Simulation summary

[r²SCAN] Hf3PtAl3Ge2 (10-10) surface (#189), 17.6 Å film: surface energy γ = 1.35 J/m2
[PET-OMAD-S (machine-learned potential)] Ba2Au3Ga4Ge (#115), neutral Au vacancy (4-fold site), 30-atom cell, from the pure elements: formation energy E_f = 0.92 eV
[r²SCAN] Heusler TiCo2Ge (110) surface, 6.1 Å film (remark: doubtful): mean density of states in a window of roughly ±0.2 eV centred on EF = 0.568 states/eV per atom, spin polarisation near the Fermi level = -11.46 %, largest local magnetic moment (spin contribution) = 1.183 μ_B
[HISS] Ag2GeS2Te (010) surface (#44), 5.9 Å film: calculated VBM–CBM gap = 1.61 eV
[HSE06] AlSnO3 (11-20) surface (#162), 5.0 Å film: calculated VBM–CBM gap = 3.94 eV
[r²SCAN+D3(BJ)] Mo3ReS6Te2 (#25), neutral interstitial Te, 24-atom cell, from the pure elements: formation energy E_f = 3.18 eV
[r²SCAN] Cs2Rh2NiS4, (110)-cut slab, about 8 Å thick (on the ordered crystal's own axes), with O for the outermost S: mean density of states in a window of roughly ±0.2 eV centred on EF = 0.260 states/eV per atom, spin polarisation near the Fermi level = -61.27 %, largest local magnetic moment (spin contribution) = 0.531 μ_B
[r²SCAN] chalcopyrite MgSiP2, Sn incorporated on the Mg sublattice, 1 in 10: substitution energy E_sub = 3.02 eV
[PBEsol+DMFT] A15 V3Au (#223): highest long-lived on-site d-electron moment in the paramagnetic (PM) phase = 0.529 μ_B, largest instantaneous d-shell magnetic moment = 1.993 μ_B
[r²SCAN] Ba3SrSeTe3 (Amm2): density = 4.905 g/cc, nearest-neighbor distance averaged over all atoms = 3.373 Å, lattice parameter along the a axis = 4.869 Å, length of lattice vector b = 13.72 Å, cell parameter along the c axis = 9.747 Å, mean Ba–neighbor distance (6 nearest neighbors) = 3.459 Å
[HSE06+D3(BJ)] NbW3S7Te (#156), P incorporated on the S sublattice (site 4 of 7), 1 in 21: mean density of states in a window of roughly ±0.4 eV centred on EF = 0.283 states/eV per atom
[HSE06] Ag2GeS3 (#36): calculated VBM–CBM gap = 1.78 eV [measured: optical gap = 2.04 eV (extrapolated as for an indirect gap, at an unstated temperature, by diffuse reflectance, on a polycrystalline sample)]
[LDA] Sc3AgAl3Ge2 (P-62m): mean density of states in a window of roughly ±0.2 eV centred on EF = 0.556 states/eV per atom
[r²SCAN+D3(BJ)] CaZnHf2N4 (#63), Sc incorporated on the Ca sublattice, 1 in 4: substitution energy E_sub = -0.09 eV
[r²SCAN+rVV10+SOC] MgHfAl2 (P4/mmm), neutral Mg-on-Hf antisite, 32-atom cell: mean density of states in a window of roughly ±0.4 eV centred on EF = 0.319 states/eV per atom
[LDA] CrS2 (#160), two-dimensional (2D) nanosheet, 3 layers (remark: doubtful): valence band maximum below the vacuum level = 5.75 eV
[HSE06] LaYGa2 (#123), neutral La vacancy, 32-atom cell: mean density of states in a window of roughly ±0.4 eV centred on EF = 0.418 states/eV per atom
[r²SCAN] RbGaF3 (#2): lattice parameter along the a axis = 4.590 Å, length of lattice vector b = 6.681 Å, cell parameter along the c axis = 6.708 Å, density = 3.736 g/cc, nearest-neighbor distance averaged over all atoms = 2.025 Å, shortest interatomic contact = 1.823 Å
[vdW-DF3-opt2] CuIn3P2S2 (P-4m2), Cl substituting for S, 1 in 8: substitution energy E_sub = 0.43 eV
[HSE06] FeNi2 (Cmcm), (001) surface, 3.5 Å film: calculated VBM–CBM gap = 0.00 eV
[r²SCAN] Ni7Cu2 (10-10) surface (#189), 17.6 Å film: mean density of states in a window of roughly ±0.2 eV centred on EF = 0.947 states/eV per atom, spin polarisation near the Fermi level = -67.63 %, largest local magnetic moment (spin contribution) = 0.837 μ_B
[LDA] RuFeCoGa (#216), Zn incorporated on the Co sublattice, 25% Zn: mean density of states in a window of roughly ±0.4 eV centred on EF = 0.648 states/eV per atom, spin polarisation near the Fermi level = -20.41 %, net spin magnetic moment per cell = 16.83 μ_B, largest local magnetic moment (spin contribution) = 2.793 μ_B
[r²SCAN] UAsSb (#129), neutral U vacancy, 24-atom cell: mean density of states in a window of roughly ±0.4 eV centred on EF = 0.909 states/eV per atom, spin polarisation near the Fermi level = 15.21 %, largest local magnetic moment (spin contribution) = 2.056 μ_B
[r²SCAN] La6Ru2Zn (010) surface (#12), 7.8 Å film: surface energy γ = 0.78 J/m2
[SevenNet-0 (machine-learned potential)] AgSbH5F (#107): E_form = -0.07 eV atom⁻¹
[PBEsol] K2VCl3F (Immm), (010) surface, 4.9 Å film (remark: not the ground state): net spin moment = 0.43 μB/atom
[HSEsol] CsKPdH2 (110) surface (#107), 12.0 Å film: electron affinity = 1.42 eV
[vdW-DF-C09] Ga2Te3 (#109), Sb incorporated on the Te sublattice (2-fold site), 1 in 18: calculated energy separation between the highest filled and lowest empty states = 0.087 eV
[PET-OMat-S (machine-learned potential)] YNiBi (#119), neutral Y vacancy, under +2% of biaxial strain in the (001) plane, 24-atom cell, from the pure elements: formation energy E_f = 3.39 eV
[rVV10] CrCo3Te4Br4 (#1) (remark: doubtful: the gap is so narrow that the bands may be inverted): me* = 0.64 m_e
[MS-B86bl] Ta3W2Fe (#123), neutral Fe vacancy, 24-atom cell: mean density of states in a window of roughly ±0.4 eV centred on EF = 0.703 states/eV per atom, spin polarisation near the Fermi level = 6.73 %, net spin magnetic moment per cell = 1.303 μ_B, largest local magnetic moment (spin contribution) = 1.353 μ_B
[LDA] CdHg5STe5 (#8), Al incorporated on the Hg sublattice (site 5 of 5), 1 in 15: calculated energy separation between the highest filled and lowest empty states = 0.000 eV